DFT results

formula  symmetry  system  theory  remark  volume [Å³ per atom]  experiment
SnGeSe2  R-3m  -  SevenNet-l3i5 (machine-learned potential)  -  25.4  -
rhombohedral ordered In₀.₅Ga₀.₅P₀.₂₅Sb₀.₇₅  R3m  -  PET-OMAD-S (machine-learned potential)  -  29.2  -
monoclinic ordered NbMoSe₂.₅Te₁.₅  Pm  uniaxial [001] strain of -1.6%  PBE+D3(BJ)  -  21.8  -
nickel  -  -  GGA-PBEsol  -  10.4  volume 10.94 Å³/atom (293 K, diffraction)
TiGeSi2O8  P3m1  -  r²SCAN  -  19.5  -
Na2YSe2F  Cmmm  -  r²SCAN  -  24.0  -
monoclinic ordered RbNaSe₁.₅S₁.₅  Cm  -  PBE+D3(BJ)  -  27.0  -
Cs2SnSe3  C2/m  -  MACE-MPA-0+D3(BJ) (machine-learned potential)  -  39.2  volume 41.20 Å³/atom (diffraction)
Al2TaNbS8  C2  -1.5% biaxial strain in the (001) plane  MACE-MPA-0 (machine-learned potential)  -  27.4  -
trigonal AlBN₂  P3m1  -3% (0001) biaxial strain  GGA-PBEsol  -  7.8  -
beta-Sn3N4  P63/m  -  PBE+D3(BJ)  -  17.2  -
tetragonal NaLi₂CuO₂  I4mm  -  AM05  -  11.9  -
hexagonal LuYN₂  P6̄m2  pressurized to 5 GPa  revPBE  -  16.3  -
tetragonal Ta₃SbO₁₀  P4mm  pressurized to 6 GPa  PET-MAD-S 1.6 (machine-learned potential)  -  17.7  -
tetragonal BaPbSn₂O₆  P4/mmm  uniaxial [100] strain of -0.5%  SevenNet-l3i5 (machine-learned potential)  -  14.4  -
cubic Ta₂MoHg  Fm3̄m  -  GGA-PBE  -  18.1  -
InB7N8  Cmm2  at 8 GPa  rev-vdW-DF2  -  8.6  -
rhombohedral lanthanum ferrite  -  -  GGA-PBEsol  -  11.8  LaFeO3 (Pnma): volume 12.14 Å³/atom (275 K, diffraction)
orthorhombic CoCdO₃  Pnma  -  SevenNet-l3i5 (machine-learned potential)  -  11.1  -
Sc3In2N5  R-3m  -3.6% uniaxial strain along [0001]  GGA-PBEsol  -  11.5  -
rhombohedral ordered AlP₀.₅As₀.₅  R3m  -  LDA  -  21.1  -
tetragonal Pt₈PI  P4̄  -  PET-OMat-S (machine-learned potential)  doubtful: it relaxed to a cell whose proportions differ from the given one's by over 8%  16.8  -
trigonal Cu₂PbSnS₅  P3m1  -  rev-vdW-DF2  -  19.5  -
orthorhombic silver arsenide  Pmm2  -  r²SCAN  -  17.9  -